| compound | symmetry | system | functional | remark | result | expt. |
|---|---|---|---|---|---|---|
| ScGa$_{4}$AlP$_{6}$ | P3m1, trigonal | - | r2SCAN+SOC | doubtful | electron effective mass 1.55 m_e | - |
| rutile SnO$_{2}$ | P4$_{2}$/mnm, tetragonal | - | r2SCAN | - | calculated band gap 1.77 eV | band gap = 3.54 eV (rutile, 298 K, direct) |
| RhNiP | F$\bar{4}$3m, cubic | - | LAK | - | volume 13.4 Å³/atom | - |
| Heusler HfPd$_{2}$Sn | Fm$\bar{3}$m, cubic | +1.6% biaxial strain in the (001) plane | SevenNet-l3i5 (machine-learned potential) | - | volume 18.0 Å³/atom | - |
| MgHgTeSe | Pmm2, orthorhombic | - | PBEsol | - | highest zone-centre vibration of the computed cell 271.9 cm⁻¹; energy of mixing from MgHgTe2 and MgHgSe2 in the P-4m2 structure 12.20 meV/atom | - |
| cubic perovskite BaMoO3 | Pm-3m | - | PBEsol | without LO-TO splitting | highest zone-center phonon 561 cm-1 | - |
| Hf$_{3}$Se$_{5}$Te | P3m1, trigonal | - | r2SCAN+D3(BJ) | - | density 7.478 g/cm³; mean distance to the nearest neighbour 2.690 Å; lattice constant a 3.783 Å; lattice constant c 18.96 Å; mean distance from the Hf site to its 6 nearest neighbours 2.703 Å | - |
| Sc$_{2}$HfPt$_{2}$ | P$\bar{3}$m1, trigonal | - | HSE06 | - | calculated band gap 0.00 eV | - |
| ordered Hf$_{0.5}$Zr$_{0.5}$Cr$_{2}$ | F$\bar{4}$3m, cubic | - | SG4 | - | volume 14.5 Å³/atom | - |
| CaSe2 | I4/mcm | - | HSE06 | - | calculated band gap 1.28 eV | - |
| NbV$_{3}$Pd$_{8}$ | C2/m, monoclinic | on the lattice of Ta3NbPd8 | PET-OMat-S (machine-learned potential) | without LO-TO splitting | highest zone-center phonon 187 cm-1 | - |
| L12 Fe$_{3}$Ga | Pm$\bar{3}$m, cubic | -1% biaxial strain in the (001) plane | PET-OMat-S (machine-learned potential) | without LO-TO splitting | highest zone-center phonon 282 cm-1 | - |
| Hf3ZrC4 | Pmmm | - | PET-OMAD-S (machine-learned potential) | - | shear modulus (Hill average) 153.6 GPa; Young's modulus (Hill average) 374.9 GPa; Poisson's ratio (Hill average) 0.220; longitudinal speed of sound in a polycrystal 6.149 km/s; transverse speed of sound in a polycrystal 3.683 km/s; elastic Debye temperature 524.6 K | - |
| MgMo2O4 | Fd-3m | at 12 GPa | WC | - | calculated band gap 0.00 eV | - |
| LuTiGe | P4/nmm, tetragonal | - | MACE-MPA-0 (machine-learned potential) | - | formation energy -0.72 eV/atom | - |
| TaV$_{2}$MoSe$_{6}$ | R3, rhombohedral | at 5 GPa | HSE06 | doubtful | calculated band gap 0.51 eV | - |
| WNbMo4 | P-3m1 | - | HISS | - | lowest optical phonon at the zone centre (negative if imaginary) 178.8 cm⁻¹ | - |
| MgCd$_{5}$S$_{2}$Te$_{4}$ | P3m1, trigonal | at 1.5 GPa | r2SCAN | - | calculated smallest direct gap 0.696 eV | - |
| V$_{3}$Mo | Fm$\bar{3}$m, cubic | - | PBEsol+DMFT | - | largest lasting moment of a d shell in the paramagnet 0.395 μB; largest instantaneous moment of a d shell 1.941 μB; mass enhancement of the quasiparticles 1.302 | - |
| CaSnS$_{2}$ | P4/mmm, tetragonal | +3% biaxial strain in the (001) plane | BEEF-vdW | - | volume 26.0 Å³/atom | - |
| Mg$_{6}$S$_{2}$Te$_{3}$Se | Cm, monoclinic | - | PBEsol | - | lowest optical phonon at the zone centre (negative if imaginary) 33.06 cm⁻¹; mean electronic relative permittivity 5.136; long-wavelength refractive index (mean over directions) 2.266 | - |
| TlIn$_{3}$H$_{4}$S$_{4}$ | P1, triclinic | - | vdW-DF-cx | doubtful: it includes the strain energy of another functional's geometry | formation energy -0.31 eV/atom | - |
| CaF$_{2}$ | P$\bar{6}$2m, hexagonal | - | PBEsol | without LO-TO splitting | highest zone-center phonon 424 cm-1 | CaF2 (fluorite, Fm-3m): highest zone-centre phonon = 323 cm⁻¹ (single crystal, 300 K, Raman spectroscopy) |
| Sr2ZrPbO6 | R3 | - | PBEsol | - | electron effective mass 0.50 m_e | - |
| ordered PbSe$_{1.5}$S$_{0.5}$ | Fmm2, orthorhombic | - | r2SCAN | without LO-TO splitting | highest zone-center phonon 370 cm-1 | - |
| Ca2ScTaO6 | P4/mmm | - | WC | - | volume 12.7 Å³/atom | - |
| K$_{2}$InBiIBr$_{5}$ | P1, triclinic | - | PET-OMat-S (machine-learned potential) | - | volume 41.9 Å³/atom | - |
| Zn$_{2}$ZrO$_{4}$ | Imma, orthorhombic | - | r2SCAN+D3(BJ) | - | hole mass (harmonic mean over directions) 1.413 m_e | - |
| VFe2Al | Fm-3m | - | rSCAN | doubtful: it includes the strain energy of another functional's geometry | formation energy -0.26 eV/atom | - |
| Sc$_{2}$CuAl | P4/mmm, tetragonal | - | HSE06 | - | elastic Debye temperature 456.9 K | - |
| HfWRuC | P$\bar{6}$m2, hexagonal | - | SCAN | - | formation energy -0.30 eV/atom | - |
| SrBiBS$_{4}$ | C2/m, monoclinic | - | PBEsol | - | volume 22.3 Å³/atom | - |